Cs2N2F (No. 12)
functional: r²SCAN
volume: 25.8 Å³/atom

VSnSe2Te2 (No. 10)
functional: r2SCAN+D3(BJ)
remark: not the ground state; doubtful: it relaxed to a cell whose proportions differ from the given one's by over 8%
volume: 26.7 Å³/atom

La2PdCuSi4 (Amm2)
functional: r²SCAN
volume: 19.2 Å³/atom

Cd4SSe2Te (No. 123), P = 4.5 GPa
functional: GGA-PBEsol
volume: 21.7 Å³/atom

Mg2CdSe3 (No. 12)
functional: r²SCAN
volume: 21.4 Å³/atom

CaLaGaSn (No. 38)
functional: DFT-LDA
volume: 27.7 Å³/atom

YCu2Sn2 (No. 129), (001) biaxial strain, ε = -1%
functional: HSE
volume: 20.3 Å³/atom

GaAl5P4As2 (No. 8), (001) biaxial strain, ε = -1%
functional: GGA-PBEsol
volume: 20.9 Å³/atom

In5AlP6 (Pm), +1.5% biaxial strain in the (010) plane
functional: r²SCAN
volume: 25.3 Å³/atom

CuInSnTeSe3 (No. 1), uniaxial strain ∥ [010]: +2.4%
functional: HSE
volume: 28.8 Å³/atom

PdCo3SiGe3 (No. 8), (100) biaxial strain, ε = -1.6%
functional: GGA-PBEsol
volume: 13.1 Å³/atom

C11H6ClO3P (No. 2)
functional: r2SCAN+D3(BJ)
volume: 11.1 Å³/atom
measured: volume = 11.48 Å³/atom (143 K, diffraction)

TaNb2VO10 (No. 8), P = 2 GPa
functional: r²SCAN
volume: 13.0 Å³/atom

Mn6CoNi3 (No. 99)
functional: GGA-PBEsol
remark: doubtful
volume: 10.4 Å³/atom

Hf3VNi4 (P4/mmm)
functional: N12
volume: 14.6 Å³/atom

CoMn2NbO6 (No. 1)
functional: r2SCAN+rVV10
volume: 10.8 Å³/atom

Ta2SnO6 (C2/c), -1% uniaxial strain along [010]
functional: PET-OMAD-S+D3(BJ) (machine-learned potential)
volume: 12.6 Å³/atom
measured: unstrained Ta2SnO6 (Cc): volume = 12.85 Å³/atom (diffraction)

Y5Ge3 (No. 193), P = 1.5 GPa
functional: DFT-LDA
volume: 23.2 Å³/atom

C6H6BrN (No. 11), P = 6 GPa
functional: r2SCAN+D3(BJ)
volume: 8.6 Å³/atom
measured: C6H6BrN (P21/m) at ambient pressure: volume = 11.43 Å³/atom (120 K, diffraction)

Be2Zn2STe3 (No. 25), P = 1 GPa
functional: HSE
volume: 22.8 Å³/atom

SrAg4Sb4 (No. 87)
functional: PET-OMAD-S (machine-learned potential)
volume: 25.0 Å³/atom

NbCo7 (No. 225)
functional: r²SCAN
volume: 11.5 Å³/atom

Si2H4O2SSe (No. 7), P = 3 GPa
functional: rVV10
volume: 12.8 Å³/atom

Ag2SbGaTe4 (No. 39)
functional: GGA-PBEsol
volume: 32.9 Å³/atom